How well do first-principles methods describe NaGdRe4O16·4H2O (P-4n2)?

Volume: calculated: r2SCAN meta-GGA 13.12 Å³/atom; r2SCAN+rVV10 12.53 Å³/atom | lab: 13.13 Å³/atom (diffraction)